Simulation summary

Mn2CoSb in F-43m, neutral Sb vacancy, 32-atom cell by optPBE-vdW → density of states within about 0.4 eV of the Fermi level 1.016 states/eV per atom, spin polarisation near the Fermi level 7.54 %, largest spin moment on one atom 3.501 μB
triclinic CsS$_{3}$ in P-1, No. 2 by PBEsol → volume 29.9 Å³/atom; vs expt.: volume 30.64 Å³/atom (diffraction)
RuCoPbO6 in P312, (11-20) surface, 10.1 Å film by r2SCAN (remark: doubtful) → ionization energy 6.38 eV
monoclinic IrSi in P2$_{1}$/c, No. 14, (010) surface, 15.9 Å film by r2SCAN → mean distance to the nearest neighbour 2.393 Å, distance between the film's outermost nuclei 14.24 Å, shortest distance between two atoms 2.314 Å
tetragonal CoIr$_{2}$Mn in P4/mmm, No. 123, neutral V$_{\mathrm{Co}}$, 32-atom cell by HSE06 → net spin moment of the cell 42.99 μB, largest spin moment on one atom 3.928 μB
Mg2Ag4Ga2OF13 in Pm, far pair by r2SCAN (remark: doubtful: the reference from which the result counts may be unsound) → interaction energy of the pair (negative for attraction) 0.936 eV
tetragonal La$_{6}$O$_{2}$Sn$_{3}$ in I4/mmm, No. 139, (101) surface, 4.8 Å film by r²SCAN+D3(BJ) → surface energy 0.90 J/m2
Pd5Al3 in Pbam, Ga substituting for Al (8-fold site), 1 in 12 by PBEsol → substitution energy 0.52 eV
rhombohedral S$_{4}$Sb$_{2}$Sr$_{3}$Te$_{2}$ in R-3m, No. 166, neutral Te$_{\mathrm{i}}$, 33-atom cell by HSEsol → computed widest gap near the Fermi level 1.068 eV, computed gap between filled and empty levels 1.068 eV
Sr2MnZnO2S2 in Cm, Ga substituting for Zn, 1 in 4 by r²SCAN+rVV10 (remark: doubtful) → net spin moment of the cell 0.125 μB, largest spin moment on one atom 3.888 μB
trigonal Al$_{3}$In$_{3}$P$_{5}$Sb in P3m1, No. 156, Ge$_{\mathrm{Al}}$ (site 2 of 3), 1 in 12 by PBEsol → density of states within about 0.4 eV of the Fermi level 0.108 states/eV per atom
orthorhombic Nb$_{3}$Si$_{4}$Ti$_{3}$ in Amm2, No. 38, neutral V$_{\mathrm{Si}}$ (site 3 of 3), 30-atom cell, from the pure elements by mBEEF (remark: doubtful: it includes the strain energy of another functional's geometry) → defect formation energy 3.40 eV